Calculated properties

DFT (PBEsol) run on HgZn3S4 [Cm, No. 8], at p = 1 GPa finished: calculated band gap E_g = 1.17 eV
GW (G0W0 from HSE06) run on TaRhPb [F-43m] finished: calculated band gap E_g = 1.41 eV
DFT (PBEsol) run on PtTe2 [Pnnm] finished: calculated band gap E_g = 0.00 eV [measured: PtTe2 (layered 1T, P-3m1): band gap = 0.5 eV (monolayer, scanning tunneling spectroscopy)]
HSE06 hybrid DFT run on Mg3CdO4 [Pmm2, No. 25] finished: calculated band gap E_g = 2.54 eV
HSE06+D3(BJ) run on beta-V2O5, (001) in-plane biaxial strain of -2.4% finished: calculated band gap E_g = 3.18 eV [measured: unstrained V2O5 (Pmmn): band gap = 2.17 eV]
LAK run on GeSi10C [P3m1] finished: calculated band gap E_g = 0.00 eV
HSE06 hybrid DFT run on MgZnSn2As4 [I-4] finished: calculated band gap E_g = 0.94 eV
M06-SX run on Si7C [P-4m2, No. 115], (001) in-plane biaxial strain of +0.5% (remark: doubtful) finished: calculated band gap E_g = 0.24 eV